First-principles data

PBEsol gives In2Si2O7 (C2/m) (-2% uniaxial strain along [001]) an energy relative to the unstrained cell of 2.142 meV/atom and a uniaxial stress, positive in tension of -2.795 GPa. In experiments on CaZnSn (P63mc) at ambient pressure, the volume is 23.86 Å³/atom (diffraction). OFR2 gives CaZnSn (P63mc, #186) (at 1.5 GPa) a volume of 22.3 Å³ per atom. PBEsol gives SiGe (P-6m2) (-0.5% biaxial strain in the (0001) plane) an energy relative to the unstrained cell of 0.690 meV/atom and a mean in-plane stress, positive in tension of -1.034 GPa. PET-OMAD-S (machine-learned potential) gives Ca2SbI (R-3m) a volume of 33.3 Å³ per atom.